At the r2SCAN meta-GGA level, LaInO3 (P63/mmc) (at 16 GPa) shows a lattice constant a of 3.729 Å, a lattice constant c of 11.89 Å, a density of 6.998 g/cm³, a mean distance to the nearest neighbour of 2.113 Å, a shortest distance from In to its first shell of neighbours of 2.020 Å and a longest distance from In to its first shell of neighbours of 2.153 Å.
At the r2SCAN meta-GGA level, lithium tantalum oxide (Li7TaO6) (R3, rhombohedral) (uniaxial strain ε = +1.2% along [0001]) shows a lattice constant a of 5.498 Å, a lattice constant c of 14.75 Å, a density of 4.200 g/cm³, a mean distance to the nearest neighbour of 1.916 Å, a shortest distance from O to its first shell of neighbours of 1.856 Å and a longest distance from O to its first shell of neighbours of 2.074 Å.
According to HSE06 hybrid DFT, BeCdGe2As4 (I-4, tetragonal) (uniaxial strain ε = -2% along [001]) has a lattice constant a of 5.696 Å, a lattice constant c of 10.98 Å, a density of 5.281 g/cm³, a mean distance to the nearest neighbour of 2.368 Å, a shortest distance from Ge to its first shell of neighbours of 2.422 Å and a longest distance from Ge to its first shell of neighbours of 2.462 Å.
According to HSE06 hybrid DFT, LiIn2SbTe2 (I-4m2, tetragonal) (+1.5% biaxial strain parallel to (110)) has a lattice constant a of 4.560 Å, a lattice constant c of 19.77 Å, a density of 4.960 g/cm³, a mean distance to the nearest neighbour of 2.802 Å, a shortest distance from Li to its first shell of neighbours of 2.783 Å and a longest distance from Li to its first shell of neighbours of 2.783 Å.
According to r2SCAN meta-GGA, AlInSbBi (Pmm2) (-2.4% biaxial strain in the (010) plane) has a lattice constant a of 4.438 Å, a lattice constant b of 4.652 Å, a lattice constant c of 6.317 Å, a density of 6.016 g/cm³, a mean distance to the nearest neighbour of 2.724 Å and a shortest distance from Al to its first shell of neighbours of 2.665 Å.
According to r2SCAN meta-GGA, La2SeO5 (Aem2, orthorhombic) (pressurized to 4 GPa) has a lattice constant a of 10.99 Å, a lattice constant b of 16.36 Å, a lattice constant c of 5.643 Å, a density of 5.720 g/cm³, a mean distance to the nearest neighbour of 1.972 Å and a shortest distance from O to its first shell of neighbours of 1.684 Å.
At the r2SCAN meta-GGA level, Hg3ZnSeTe3 (R3m, rhombohedral) shows a lattice constant a of 4.497 Å, a lattice constant c of 44.15 Å, a density of 7.272 g/cm³ and a mean distance to the nearest neighbour of 2.709 Å.
At the r2SCAN meta-GGA level, stannite Cu2HgGeS4 (I-42m, tetragonal) shows a lattice constant a of 5.507 Å, a lattice constant c of 10.49 Å, a density of 5.515 g/cm³ and a mean distance to the nearest neighbour of 2.305 Å. When it is measured, a = 5.487, c = 10.542 Å (diffraction) and the density is 5.5339 g/cm³ (low-temperature tetragonal, calculated from X-ray cell).
At the HSE06+D3 level, Ga2TeS (P63mc, hexagonal) (+2.4% biaxial strain parallel to (0001)) shows a lattice constant a of 3.937 Å, a lattice constant c of 16.52 Å, a density of 4.479 g/cm³, a mean distance to the nearest neighbour of 2.493 Å, a shortest distance from Te to its first shell of neighbours of 2.623 Å and a longest distance from Te to its first shell of neighbours of 2.623 Å.
At the GGA-PBEsol level, lutetium chromium silicide (LuCr2Si2) (I4/mmm, tetragonal) shows a lattice constant a of 3.798 Å, a lattice constant c of 10.49 Å, a density of 7.353 g/cm³ and a mean distance to the nearest neighbour of 2.489 Å.
At the r2SCAN meta-GGA level, potassium hafnium niobium oxide (K2HfNbO6) (Fm-3m, cubic) shows a lattice constant a of 8.145 Å, a density of 5.478 g/cm³ and a mean distance to the nearest neighbour of 2.177 Å.
According to r2SCAN meta-GGA, the Ag-Al compound Ag4Al3 (Immm, orthorhombic) has a lattice constant a of 2.976 Å, a lattice constant b of 3.921 Å, a lattice constant c of 19.62 Å, a density of 7.436 g/cm³, a mean distance to the nearest neighbour of 2.751 Å and a shortest distance from Ag to its first shell of neighbours of 2.717 Å.
At the r2SCAN meta-GGA level, silicon disulfide (P3221, trigonal) (pressurized to 4.5 GPa) shows a lattice constant a of 5.538 Å, a lattice constant c of 6.667 Å, a density of 2.594 g/cm³, a mean distance to the nearest neighbour of 2.122 Å, a shortest distance from S to its first shell of neighbours of 2.122 Å and a longest distance from S to its first shell of neighbours of 2.124 Å. In experiments on SiS2 (orthorhombic, Ibam) at ambient pressure, the density is 2.02 g/cm³.
According to r2SCAN meta-GGA, Si4C3Ge (Pmm2) has a lattice constant a of 3.123 Å, a lattice constant b of 6.749 Å, a lattice constant c of 4.673 Å, a density of 3.726 g/cm³, a mean distance to the nearest neighbour of 1.959 Å and a shortest distance from Ge to its first shell of neighbours of 2.299 Å.
At the r2SCAN meta-GGA level, lead tin sulfide (Pb2SnS3) (Immm, orthorhombic) shows a lattice constant a of 4.186 Å, a lattice constant b of 5.925 Å, a lattice constant c of 12.57 Å, a density of 6.705 g/cm³ and a mean distance to the nearest neighbour of 2.939 Å.
According to GGA-PBEsol, antifluorite magnesium stannide (Fm-3m, cubic) has a lattice constant a of 6.741 Å, a density of 3.627 g/cm³, a mean distance to the nearest neighbour of 2.919 Å and a mean distance from Sn to its 8 nearest neighbours of 2.919 Å. Experimentally, Mg2Sn (Fm-3m) has a = 6.765 Å (300 K) and a density of 3.53 g/cm³ (antifluorite).
According to r2SCAN meta-GGA, B5N2PAs2 (Cm) has a lattice constant a of 10.01 Å, a lattice constant b of 3.066 Å, a lattice constant c of 7.480 Å, a density of 4.371 g/cm³, a mean distance to the nearest neighbour of 1.760 Å and a β of the conventional cell of 119.5 °.
According to r2SCAN meta-GGA, MgY2SiO6 (R-3, rhombohedral) has a lattice constant a of 5.306 Å, a lattice constant c of 12.61 Å, a density of 5.283 g/cm³ and a mean distance to the nearest neighbour of 1.901 Å.
According to r2SCAN meta-GGA, the Ca-Au-Al compound CaAu3Al2 (P6/mmm, hexagonal) has a lattice constant a of 5.725 Å, a lattice constant c of 4.107 Å, a density of 9.755 g/cm³, a mean distance to the nearest neighbour of 2.748 Å and a mean distance from Au to its 8 nearest neighbours of 2.749 Å.
According to r2SCAN meta-GGA, CrB-type scandium monosilicide (Cmcm, orthorhombic) (pressurized to 2.5 GPa) has a lattice constant a of 3.962 Å, a lattice constant b of 9.823 Å, a lattice constant c of 3.635 Å, a density of 3.430 g/cm³, a mean distance to the nearest neighbour of 2.581 Å and a shortest distance from Sc to its first shell of neighbours of 2.749 Å. Experimentally, ScSi (Cmcm) has a = 3.988, b = 9.882, c = 3.659 Å (powder, experimental cell quoted from ICSD 42946, on the paper's own axes). Experimentally, ScSi (Cmcm) at ambient pressure has a density of 3.363 g/cm³ (X-ray).
At the HSE06 hybrid DFT level, KTaO3 (Cmmm) shows a lattice constant a of 5.857 Å, a lattice constant b of 11.62 Å, a lattice constant c of 3.939 Å, a density of 6.642 g/cm³ and a mean distance to the nearest neighbour of 2.131 Å. In the lab, KTaO3 (cubic perovskite, Pm-3m) shows a density of 7.022 g/cm³ (calculated from crystal structure).
At the r2SCAN meta-GGA level, the Zr-Rh-Pd-Al compound ZrRhPdAl (I-4m2, tetragonal) shows a lattice constant a of 4.174 Å, a lattice constant c of 7.335 Å, a density of 8.511 g/cm³ and a mean distance to the nearest neighbour of 2.778 Å.
According to r2SCAN meta-GGA, Al2CO (P-4m2) (+1.5% biaxial strain in the (001) plane) has a lattice constant a of 3.321 Å, a lattice constant c of 4.044 Å, a density of 3.051 g/cm³, a mean distance to the nearest neighbour of 1.935 Å, a shortest distance from C to its first shell of neighbours of 1.925 Å and a longest distance from C to its first shell of neighbours of 1.925 Å. When unstrained Al2CO (wurtzite type, P63mc) is measured, the density is 3.09 g/cm³ (X-ray density, x-ray diffraction).
At the r2SCAN meta-GGA level, the Fe-Al compound Fe2Al3 (P-3m1, trigonal) shows a lattice constant a of 4.132 Å, a lattice constant c of 4.947 Å, a density of 4.372 g/cm³ and a mean distance to the nearest neighbour of 2.410 Å.